First-principles data

At the rVV10 level, BeSe [P4/nmm] (+0.5% uniaxial strain along [100]) (remark: without LO-TO splitting) shows a highest-frequency Γ mode without LO–TO splitting of 588 1/cm. As measured, BeSe (F-43m) has a highest zone-centre phonon of 501 cm⁻¹ (film, Raman scattering).
According to PBEsol, Ca2RuN2 [I4/mmm] has a volume per atom of 15.4 A^3/atom.
According to PET-OMat-S (machine-learned potential), LaSi<sub>2</sub>Y [No. 38] has a modulus of rigidity (Hill average) of 47.03 GPa, an E<sub>VRH</sub> of 117.1 GPa, a ν<sub>VRH</sub> of 0.245, a polycrystalline P-wave velocity of 5.306 km/s, a transverse wave speed c<sub>T</sub> in a polycrystalline solid of 3.083 km/s and a Debye temperature derived from elastic moduli of 353.9 K.
According to PBEsol, F<sub>4</sub>O<sub>2</sub>Rb<sub>2</sub>Te [No. 87] (uniaxial [001] strain of -1.6%) has a volume per atom of 19.3 A^3/atom.
At the vdW-DF-C09 level, AuC<sub>4</sub>Cs<sub>3</sub>N<sub>4</sub> [No. 161] shows a formation energy from the elements of -0.27 eV per atom.
According to LDA, VInO2 [R-3m] has a total magnetic moment per atom of 0.00 μ_B/atom.
According to LDA, HfMoS<sub>4</sub> [No. 6] has a formation energy from the elements of -1.20 eV per atom.
According to MACE-MPA-0 (machine-learned potential), TaCuAl4 [P4/mmm] has a formation energy from the elements of 0.03 eV per atom.
According to rVV10, SeTe<sub>2</sub> [No. 1] (under biaxial strain of +0.5% in the (001) plane) has a strain-induced change in total energy of 0.372 meV atom⁻¹ and an average in-plane stress (tensile positive) of 0.375 GPa.
According to r2SCAN+rVV10, Cl<sub>6</sub>PbRb<sub>2</sub> [No. 164] has a volume per atom of 28.7 A^3/atom. When Cl6PbRb2 (Fm-3m) is measured, the volume is 29.46 Å³/atom (diffraction).
According to PBEsol, CuMo<sub>2</sub>NbRu<sub>2</sub> [No. 99] has a lowest optical phonon frequency at Γ (imaginary shown as negative) of 91.86 1/cm, a phonon-induced electrical resistivity parallel to the basal plane at room temperature of 26.69 μΩ cm, an e-ph resistivity at room temperature (I ∥ c) of 53.93 μΩ cm, an electron-phonon coupling strength λ of 1.373 and an electronic mean free path at room temperature of 2.431 nm.
At the PET-OMat-S (machine-learned potential) level, AlC<sub>3</sub>NSn<sub>3</sub> [No. 6] shows a volume per atom of 15.1 A^3/atom.
At the PBEsol+SOC level, K2H2Se [C2/c] shows a calculated min. direct gap of 3.467 eV.
According to r²SCAN, Pt4Pd4MgCd [C2/m] has a density of electronic states g(E) within roughly 0.4 eV on either side of the Fermi level of 0.933 states/eV per atom and a highest Gamma-point phonon wavenumber of the calculated cell of 298.9 1/cm.
According to HSE06, fergusonite LaNbO4 [C2/c] (-1% biaxial strain in the (010) plane) has a calculated min. direct gap of 5.466 eV. Measurements on unstrained LaNbO4 (monoclinic fergusonite, C2/c) find a band gap of 4.35 eV (powder, UV-vis diffuse reflectance).
According to GW (G₀W₀@PBEsol), Hf<sub>2</sub>S [No. 194] has a calculated E<sub>g</sub> of 0.00 eV.
According to PBEsol, BrPb<sub>4</sub>SbSe<sub>2</sub> [No. 139] has a volume per atom of 30.3 A^3/atom.
According to PBEsol, P<sub>2</sub>Pd<sub>2</sub>Ta [No. 164] has a compression modulus of 187 GPa.
According to LDA, IrCuAl2 [P-6m2] (on the lattice of NiCuAl2) has a density of electronic states g(E) within roughly 0.2 eV on either side of the Fermi level of 0.484 states/eV per atom.
At the OFR2 level, Hf5Cr [P4/mmm] (remark: doubtful: it includes the strain energy of another functional's geometry) shows a formation energy from the elements of 0.09 eV per atom.
At the PET-OMat-S (machine-learned potential) level, ScZrRuPt [F-43m] (remark: without LO-TO splitting) shows a highest-frequency Γ mode without LO–TO splitting of 234 1/cm.
According to EAM (force field), TiFe4Au [F-43m] has a lowest optical phonon frequency at Γ (imaginary shown as negative) of 113.1 1/cm.
According to PBEsol, BaPdGaSi2 [I4mm] has a lowest optical phonon frequency at Γ (imaginary shown as negative) of 87.00 1/cm, a phonon-induced electrical resistivity parallel to the basal plane at room temperature of 31.48 μΩ cm, an e-ph resistivity at room temperature (I ∥ c) of 25.89 μΩ cm, an electron-phonon coupling strength λ of 0.488 and an electronic mean free path at room temperature of 7.716 nm.
At the vdW-DF3-opt2 level, Ni<sub>2</sub>RhSc<sub>3</sub> [No. 123] shows a volume per atom of 15.7 A^3/atom.
At the MACE-MPA-0 (machine-learned potential) level, AsGe<sub>2</sub>PRu<sub>4</sub>Sr<sub>2</sub> [No. 38] (under biaxial strain of -1% in the (100) plane) shows a strain-induced change in total energy of 2.032 meV atom⁻¹ and an average in-plane stress (tensile positive) of -1.705 GPa.
At the PBEsol level, Ni<sub>2</sub>ReTi<sub>3</sub> [No. 123] (uniaxial [100] strain of -1.5%) shows a density of electronic states g(E) within roughly 0.2 eV on either side of the Fermi level of 1.024 states/eV per atom, a strain-induced change in total energy of 1.701 meV atom⁻¹ and a stress along the uniaxial loading direction (positive for tension) of -3.070 GPa.
According to r2SCAN+rVV10, Sn3As2P [C2/m] has a hole effective mass (harmonic mean over directions) of 0.177 m0, a highest Gamma-point phonon wavenumber of the calculated cell of 303.4 1/cm and a mixing enthalpy with respect to C2/m SnP and C2/m SnAs of 2.443 meV atom⁻¹.
According to r²SCAN, Cd<sub>2</sub>O<sub>4</sub>Si [No. 122] has a lowest optical phonon frequency at Γ (imaginary shown as negative) of 68.48 1/cm.
At the PBEsol level, CuPtZn<sub>2</sub> [No. 65] shows a lowest optical phonon frequency at Γ (imaginary shown as negative) of 81.81 1/cm, an electron-phonon coupling strength λ of 0.297 and an electronic mean free path at room temperature of 15.82 nm.
At the LDA level, wurtzite CSi (+3% [1-100]/[0001] shear strain) shows a calculated min. direct gap of 3.905 eV. As measured, unstrained CSi (3C, F-43m) has a smallest direct gap of 6.0 eV (298 K).
At the LDA level, CaTiZnGa [F-43m] shows a density of electronic states g(E) within roughly 0.2 eV on either side of the Fermi level of 0.998 states/eV per atom, a Fermi velocity averaged over the Fermi surface of 2.185 10⁵ m/s, a largest local spin magnetic moment μ<sub>spin</sub> of 0.000 μ_B and a spin polarization near the Fermi level of 14.00 %.
At the LDA level, MnNb<sub>2</sub>Ta [No. 71] shows a density of electronic states g(E) within roughly 0.2 eV on either side of the Fermi level of 0.626 states/eV per atom and a Fermi velocity averaged over the Fermi surface of 5.260 10⁵ m/s.